[GGA-PBEsol] Mg2CdSe3 (magnesium cadmium selenide) (No. 9): V/N = 26.7 Å³ per atom
[GGA-PBEsol] Ti-Co-Zn compound Ti5Co6Zn (No. 71): V/N = 12.4 Å³ per atom
[r²SCAN] Au4Sn2Bi3 (C2/m): V/N = 25.1 Å³ per atom
[r²SCAN] Sc-Zr-Au compound Sc5ZrAu4 (No. 123): V/N = 20.3 Å³ per atom
[MACE-MPA-0 (machine-learned potential)] Mn-Ru-In-Sn compound Mn3RuIn4Sn4 (No. 75): V/N = 20.5 Å³ per atom
[OFR2] Ge1 O1 Sr3 (No. 74): V/N = 25.2 Å³ per atom; vs observed: Ge1 O1 Sr3 (Pnma): volume = 25.73 Å³/atom (diffraction)
[r²SCAN] ordered Rb0.5K0.5C (No. 62): V/N = 25.3 Å³ per atom
[GGA-PBEsol] C3 Ge2 Sn3 (No. 6): V/N = 17.7 Å³ per atom
[HSE06] Ba4SrCaO6 (barium strontium calcium oxide) (No. 12): V/N = 19.2 Å³ per atom
[PET-MAD-S 1.6 (machine-learned potential)] Hg1 Pb2 Se1 Sn1 Te3 (No. 6): V/N = 33.6 Å³ per atom
[PET-MAD-S 1.6 (machine-learned potential)] Ca2Zn3Al (P63/mmc): V/N = 19.9 Å³ per atom
[GGA-PBEsol] Mn-Fe compound Mn3Fe4 (No. 160) (remark: not the ground state): V/N = 10.1 Å³ per atom
[r²SCAN] ordered Mg0.75Hg0.25Te (No. 215): V/N = 34.1 Å³ per atom
[r²SCAN] C4 N1 Ti2 Zr3 (No. 44): V/N = 11.8 Å³ per atom
[GGA-PBEsol] Ir3Al4 (R-3m): V/N = 14.7 Å³ per atom
[r²SCAN+D3(BJ)] MgCuAs (magnesium copper arsenide) (No. 156): V/N = 18.0 Å³ per atom; vs observed: MgCuAs (P4/nmm): volume = 16.31 Å³/atom (diffraction)